DFT results

Task: estimate the Stillinger-Weber (force field) result for Cd3HgS2Te2 [Pm, monoclinic] (remark: without LO-TO splitting).
Answer: highest Γ-point phonon frequency 347 cm⁻¹

Task: estimate the PET-OMat-S (machine-learned potential) result for Hf4CoNi3Si4 [Pmm2, orthorhombic] (remark: without LO-TO splitting).
Answer: highest Γ-point phonon frequency 364 cm⁻¹

Task: estimate the PET-MAD-S 1.6 (machine-learned potential) result for AgAu4PdSn2 [Pmm2, orthorhombic] (remark: without LO-TO splitting).
Answer: highest Γ-point phonon frequency 153 cm⁻¹

Q: What does hybrid DFT (HSE06) give for MgY3Ga2 [P4/mmm, tetragonal] (remark: without LO-TO splitting)?
A: The highest Γ-point phonon frequency is 231 cm⁻¹.

Q: What does PET-MAD-S 1.6 (machine-learned potential) give for Pb2Hg2SeTe3 [Pmm2] (remark: without LO-TO splitting)?
A: The highest Γ-point phonon frequency is 107 cm⁻¹.

Task: estimate the vdW-DF result for carbon disulfide [P42/mnm, tetragonal] (+2.25% (001) biaxial strain) (remark: without LO-TO splitting).
Answer: highest Γ-point phonon frequency 1486 cm⁻¹
In experiments on unstrained CS2 (Cmce), the highest zone-centre phonon is 1530 cm⁻¹ (ATR infrared).

Task: estimate the DFT (PBEsol) result for CrPt4Zn [P4/mmm, tetragonal] (remark: not the ground state; without LO-TO splitting).
Answer: highest Γ-point phonon frequency 280 cm⁻¹

Task: estimate the DFT (PBEsol) result for Co2WAl3 [P-4m2] (remark: without LO-TO splitting).
Answer: highest Γ-point phonon frequency 353 cm⁻¹

Task: estimate the rVV10 result for CdPtSn [F-43m, cubic] (remark: without LO-TO splitting).
Answer: highest Γ-point phonon frequency 127 cm⁻¹

Task: estimate the DFT (PBEsol) result for CuAsTe3 [Cmc21, orthorhombic] (remark: without LO-TO splitting).
Answer: highest Γ-point phonon frequency 194 cm⁻¹

Task: estimate the MACE-MPA-0 (machine-learned potential) result for BaRhO6Br [P312] (remark: without LO-TO splitting).
Answer: highest Γ-point phonon frequency 556 cm⁻¹

Q: What does SevenNet-l3i5 (machine-learned potential) give for Ta5CoRu5Pt [Imm2, orthorhombic] (remark: without LO-TO splitting)?
A: The highest Γ-point phonon frequency is 209 cm⁻¹.

Task: estimate the PET-MAD-S 1.6+D3(BJ) (machine-learned potential) result for ordered Cd0.4Hg0.6Te [R3m, rhombohedral] (remark: without LO-TO splitting).
Answer: highest Γ-point phonon frequency 156 cm⁻¹

Q: What does DFT (PBEsol) give for CoPt2Pd [P4/mmm] (remark: without LO-TO splitting)?
A: The highest Γ-point phonon frequency is 253 cm⁻¹.

Task: estimate the PET-OMat-S (machine-learned potential) result for ZrTi3Pd4In2Sb2 [C2, monoclinic] (remark: without LO-TO splitting).
Answer: highest Γ-point phonon frequency 231 cm⁻¹

Task: estimate the DFT (PBEsol) result for ordered AlAs0.8P0.2 [I-4, tetragonal] (remark: without LO-TO splitting).
Answer: highest Γ-point phonon frequency 406 cm⁻¹